Q: What does r²SCAN give for Cs<sub>2</sub>Sn<sub>2</sub>Br<sub>3</sub>I<sub>3</sub> [Cmmm, no. 65] (-1.5% uniaxial strain along [100])?
A: The strain energy is 1.365 meV/atom and the uniaxial stress σ (positive in tension) is -0.681 GPa.

Q: What does SevenNet-0 (machine-learned potential) give for wurtzite magnesium oxide [P6<sub>3</sub>mc, no. 186]?
A: The average volume per atom is 12.2 Å^3/atom.
Measurements on MgO (Fm-3m) find a volume of 9.34 Å³/atom (296 K, diffraction).

Task: estimate the MACE-MPA-0 (machine-learned potential) result for HfVSe<sub>4</sub> [Pc, no. 7].
Answer: shear modulus (VRH average) 22.09 GPa, E<sub>VRH</sub> 56.60 GPa, Poisson's ratio (Voigt–Reuss–Hill average) 0.281, longitudinal wave speed c<sub>L</sub> in a polycrystal 3.207 km/s, polycrystalline transverse sound velocity 1.770 km/s and Debye temperature from elastic constants 211.5 K

Q: What does GGA-PBE give for LaGaSc<sub>2</sub>O<sub>6</sub> [R3, no. 146] (-3.6% biaxial strain in the (10-10) plane) (remark: doubtful)?
A: The CBM effective mass is 2.36 m0.

Task: estimate the WC result for AgCu2In [F-43m].
Answer: average volume per atom 15.3 Å^3/atom

Task: estimate the PBE+D3(BJ) result for TiPtS4 [P2/m].
Answer: a-axis lattice constant 5.438 Å, lattice parameter b 3.480 Å, unit-cell edge length c 5.763 Å, volumetric mass density 5.655 g/cm^3, mean nearest-neighbor separation 2.406 Å and lattice parameter β (conventional cell) 91.84 deg

Task: estimate the GGA-PBE result for B2 CoGa [Pm-3m] (-1.2% uniaxial strain along [110]) (remark: without LO-TO splitting).
Answer: maximum zone-center phonon frequency (no LO-TO splitting) 234 cm^-1

Q: What does PBE+D3(BJ) give for β-InSe [P63/mmc] (+1% biaxial strain in the (0001) plane)?
A: The strain energy is 1.184 meV/atom and the direction-averaged in-plane stress σ<sub>ip</sub> (positive for tension) is 0.714 GPa.

Task: estimate the GGA-PBEsol result for TiP-type ZrAs [P63/mmc].
Answer: elastic stiffness coefficient c<sub>33</sub> 216.6 GPa, elastic stiffness coefficient c<sub>44</sub> 120.5 GPa, Poisson's ratio (Voigt–Reuss–Hill average) 0.271, longitudinal wave speed c<sub>L</sub> in a polycrystal 5.680 km/s, polycrystalline transverse sound velocity 3.185 km/s and Debye temperature from elastic constants 389.3 K

Task: estimate the r²SCAN result for ZrMoN<sub>2</sub> [P-6m2, no. 187].
Answer: average volume per atom 12.8 Å^3/atom

Q: What does DFT-LDA give for WMo<sub>3</sub>Se<sub>3</sub>Te<sub>5</sub> [Pm, no. 6] (+3% biaxial strain in the (001) plane)?
A: The calculated band gap is 0.00 eV.

Task: estimate the LAK result for YLaN<sub>2</sub> [P4/mmm, no. 123].
Answer: calculated band gap 0.28 eV

Task: estimate the DFT-LDA result for B<sub>3</sub>PSb<sub>2</sub> [P3m1, no. 156] (+2% biaxial strain in the (0001) plane).
Answer: CBM effective mass 0.36 m0

Task: estimate the GGA-PBE result for tungsten disilicide (WSi<sub>2</sub>) [P6/mmm, no. 191] (remark: doubtful: it includes the strain energy of another functional's geometry).
Answer: energy relative to the P6222 phase 600.9 meV/atom

Q: What does GGA-PBEsol give for MgZnAsF [P3m1, no. 156] (at 4 GPa) (remark: without LO-TO splitting)?
A: The maximum zone-center phonon frequency (no LO-TO splitting) is 419 cm^-1.

Task: estimate the GGA-PBEsol result for zinc oxide (ZnO) [F-43m, no. 216].
Answer: average volume per atom 11.8 Å^3/atom
Experimentally, ZnO (P63mc) has a volume of 11.90 Å³/atom (298 K, diffraction).

Task: estimate the GGA-PBE result for 3R-silver nickelate (-0.8% uniaxial strain along [11-20]).
Answer: a-axis lattice constant 2.967 Å, unit-cell edge length c 18.51 Å, volumetric mass density 7.059 g/cm^3, mean nearest-neighbor separation 1.995 Å, shortest bond length from Ni to its first coordination sphere 1.955 Å and largest Ni–ligand distance in the first coordination shell 1.982 Å
Experiment gives unstrained AgNiO2 (R-3m) a = 2.939, c = 18.37 Å (diffraction).

Q: What does r2SCAN+rVV10 give for Pt<sub>2</sub>GeSi [P2<sub>1</sub>/m, no. 11] (remark: doubtful: it includes the strain energy of another functional's geometry)?
A: The formation energy per atom is -0.59 eV per atom.

Q: What does optB88-vdW give for Sc<sub>3</sub>PbC [Pm-3m, no. 221] (+1.5% biaxial strain in the (001) plane, other dimensions held)?
A: The density of states within about 0.2 eV of the Fermi energy is 0.551 states/eV per atom.

Q: What does r²SCAN give for RuCuAl<sub>4</sub> [P4/mmm, no. 123] (+1% biaxial strain in the (001) plane)?
A: The average volume per atom is 16.7 Å^3/atom.

Q: What does SCAN give for 2H-copper gallium oxide (-1.5% biaxial strain in the (0001) plane, other dimensions held)?
A: The calculated smallest valence-to-conduction band gap at the same k-point is 2.037 eV.
Measurements on unstrained CuGaO2 (Pna21) find a band gap of 1.47 eV (powder, diffuse reflectance absorption edge).

Task: estimate the GGA-PBEsol result for zinc-blende cadmium sulfide (-1% biaxial strain in the (110) plane) (remark: without LO-TO splitting).
Answer: maximum zone-center phonon frequency (no LO-TO splitting) 240 cm^-1
Experiment gives CdS (F-43m) a highest zone-centre phonon of 246 cm⁻¹ (film, 4.1 nm, 100 K, in situ resonant Raman).

Q: What does r²SCAN give for NbAlN<sub>2</sub> [P-3m1, no. 164] (-2.4% biaxial strain in the (0001) plane)?
A: The average volume per atom is 9.3 Å^3/atom.

Task: estimate the r2SCAN+D4 result for lanthanum oxide (La<sub>2</sub>O<sub>3</sub>) [P-3m1, no. 164] (-1.2% biaxial strain in the (10-10) plane) (remark: without LO-TO splitting).
Answer: maximum zone-center phonon frequency (no LO-TO splitting) 450 cm^-1
In the lab, unstrained La2O3 (P-3m1) shows a highest zone-centre phonon of 408 cm⁻¹ (single crystal, Raman spectroscopy).